TPSS predicts that RuIr3O8 (C2/m) (+4.5% shear strain between [001] and [100]) has an electronic density of states near the Fermi level (within about 0.4 eV) of 0.468 states/eV per atom.
HSE06@PBE predicts that α-Ga2O3 (R-3c) (-1.2% uniaxial strain along [0001]) has a calculated minimum direct band gap of 4.141 eV. Measurements on unstrained Ga2O3 (corundum, R-3c) find a smallest direct gap of 5.32 eV.
r2SCAN+rVV10 gives trigonal HfOTe (P3m1) a formation energy from the elements of -2.1 eV per atom.
PBE0@PBE gives an isolated sheet of ordered PbS$_{0.5}$Se$_{0.5}$ a calculated energy band gap of 2.3 eV.
DFT-PBEsol gives bcc molybdenum a cell parameter a of 3.130 Å, a crystal density of 10.39 g/cc and an average distance from each atom to its closest neighbor of 2.711 Å. In experiments on it, a = 3.146 Å (X-ray powder camera) and the density is 10.22 g/cm³ (at STP).
DFT-PBE gives tetragonal niobium monoarsenide (I4$_1$md) (-2.4% isotropic strain within the (001) plane) a min. optical phonon freq. at Γ (imag. as negative) of 145.4 cm-1.
PET-MAD-S 1.6 (machine-learned potential) gives rhombohedral ordered InP$_{0.25}$As$_{0.25}$Sb$_{0.5}$ (R3m) an elastic stiffness coefficient c$_{44}$ of 20.01 GPa.
DFT-PBEsol predicts that HfZr3S8 (I-42m) (at 1.5 GPa) has an electron effective mass m* of 0.20 m_0.
rigid-ion Morse (force field) gives BaSrTi2O6 (Pm) (-1.2% biaxial strain in the (001) plane) (remark: doubtful) a V/N of 12 Å³ per atom.
DFT-PBEsol gives tetragonal germanium oxide (remark: doubtful) an energy difference ΔE with respect to the P3221 phase of -84.75 meV/atom.
SevenNet-0 (machine-learned potential) gives cubic barium difluoride (Fm$\bar{3}$m) a G$_{Hill}$ of 26.28 GPa, a Young's modulus (Voigt–Reuss–Hill average) of 69.12 GPa, an elastic stiffness coefficient c$_{11}$ of 97.13 GPa, an elastic stiffness coefficient c$_{12}$ of 44.85 GPa, an elastic stiffness coefficient c$_{44}$ of 26.38 GPa and a Poisson's ratio (Voigt–Reuss–Hill average) of 0.315. As measured, BaF2 (Fm-3m) has a shear modulus of 25.5 GPa (298 K, Hill average of single-crystal elastic constants, ultrasonic), a Young's modulus of 65.4 GPa (298 K, Hill average of single-crystal elastic constants), a C11 of 89.1 GPa (single crystal, 300 K, adiabatic), a C12 of 42 GPa (300 K), a C44 of 25.4 GPa (CaF2 type, single crystal, 298 K) and a Poisson's ratio of 0.309 (298 K, Hill average of single-crystal elastic constants).
DFT-PBEsol predicts that orthorhombic ordered Sn$_{0.5}$Si$_{0.5}$PbO$_4$ (Cmm2) has a crystal density of 8.043 g/cc, an average distance from each atom to its closest neighbor of 1.933 Å, a cell parameter a of 6.657 Å, a lattice parameter b of 6.680 Å, a unit-cell edge length c of 6.399 Å and a ⟨d⟩ from the Pb site to its 6 NNs of 2.164 Å.
DFT-HSE06 predicts that an isolated sheet of Ge$_2$SbScSe$_5$ (remark: doubtful) has an electron affinity (EA) of 4.0 eV.
DFT-PBEsol predicts that orthorhombic ordered Hf$_{0.25}$Ti$_{0.75}$O$_2$ (Cmmm) ((010) in-plane biaxial strain of +1.5%, no out-of-plane cell relaxation) has a calculated energy band gap of 1.9 eV.
DFT-PBE predicts that LaSc2In2N5 (R3m) has a V/N of 13 Å³ per atom.
DFT-PBE predicts that monoclinic Co$_2$Fe$_6$Ni$_3$Pt (Pm) has a formation energy from the elements of -0.1 eV per atom.